Computed values

crystal & space group & case & experiment & theory & remark & result \\
\hline
B2 MgAu & - & at 15 GPa & - & PW91 & - & average DOS within approximately ±0.2 eV of the Fermi level 0.264 states/eV per atom; mean Fermi velocity ⟨vF⟩ 13.67 10⁵ m/s \\
Ga5AlP3As3 & Pmm2 & -2% uniaxial strain along [001] & - & GFN1-xTB (tight binding) & - & V/N 22.7 A^3/atom \\
PbAl2ZrO6 & I-42m & - & - & DFT (PBE) & - & effective mass of electrons 0.89 m₀ \\
SnSiO4 & F222 & -1% biaxial strain in the (001) plane & - & DFT (PBE) & doubtful & hole conductivity effective mass (directional harmonic mean) 2.721 m₀ \\
ordered CdSe0.5Te0.5 & P3m1 & - & - & DFT (PBE) & - & G_VRH 13.54 GPa; Hill-averaged Young's modulus 36.42 GPa; C11 58.38 GPa; C12 32.14 GPa; C13 26.29 GPa \\
Lu3NbO7 & Cmmm & - & Lu3NbO7 (alloy, Fm-3m): band gap = 3.8 eV (absorption edge in optical transmission) & MS2 & - & theoretical minimum direct band gap 2.731 eV \\
WP & Fm-3m & at 2.5 GPa & - & LDA (VWN) & doubtful & mean Fermi velocity ⟨vF⟩ 5.192 10⁵ m/s \\
zincblende Sn0.5Ge0.5 & - & at 4 GPa & - & DFT (r2SCAN) & doubtful: the gap is so narrow that the bands may be crossed or inverted & theoretical minimum direct band gap 0.088 eV \\
BaSrTi2O6 & P4mm & -0.8% biaxial strain in the (001) plane & - & PET-MAD-S 1.6+D3(BJ) (machine-learned potential) & - & ΔE vs. the undeformed cell 1.689 meV per atom; mean in-plane stress σ∥ (positive = tensile) -2.802 GPa \\
Al2Sc2InGa2N7 & Imm2 & - & - & LAK & doubtful: it includes the strain energy of another functional's geometry & heat of formation -0.88 eV/atom \\
ZnMn2O4 & I41/amd & - & - & DFT (PBEsol) & not the ground state & net spin moment 1.14 μ_B/atom \\
TiSiC2 & P6_3mc & - & - & LAK & - & heat of formation -0.17 eV/atom \\
InF3 & R-3c & started as R32 & band gap = 8.2 eV & PBE+D3(BJ) & - & theoretical bandgap energy 4.29 eV \\
La2RuVO6 & P4/mmm & at 7.5 GPa & - & DFT (PBE) & - & electron spin polarization in an energy window around EF 61.43 % \\
MnPt5Ni6 & P4/mmm & - & - & PET-OMat-S (machine-learned potential) & - & G_VRH 79.72 GPa; Hill-averaged Young's modulus 210.8 GPa; C11 330.0 GPa; C12 128.6 GPa; C13 161.4 GPa; C33 231.8 GPa \\
Pb3SeTe2 & C2/m & - & - & DFT (r2SCAN) & - & heat of formation -0.56 eV/atom \\
HfMoSi4 & Cmme & - & - & DFT (PBE) & - & V/N 15.0 A^3/atom \\
Co2Pd2GeSi3 & Pm & - & - & DFT (PBE) & - & average DOS within approximately ±0.2 eV of the Fermi level 0.292 states/eV per atom \\
ordered AlSe0.75S0.25 & P3m1 & - & - & PBE+D3(BJ) & without LO-TO splitting & ω_max(Γ) 471 cm-1 \\
K6ZnS4 & P6_3mc & - & - & HSE06@PBE & - & theoretical bandgap energy 2.99 eV \\
Na3NbO8 & I-42m & - & - & MACE-MPA-0 (machine-learned potential) & without LO-TO splitting & ω_max(Γ) 854 cm-1 \\
AuCrS2 & P-3m1 & - & - & PET-OMat-S (machine-learned potential) & without LO-TO splitting & ω_max(Γ) 266 cm-1 \\
MoSeTe & P-6m2 & -4.5% biaxial strain in the (0001) plane, other dimensions held & - & GLLB-SC & doubtful: the gap is so narrow that the bands may be crossed or inverted & theoretical bandgap energy 0.14 eV \\
W2MoS6 & - & 2D slab, -1% biaxial strain in its plane & - & DFT (PBEsol) & - & ionization potential 5.78 eV \\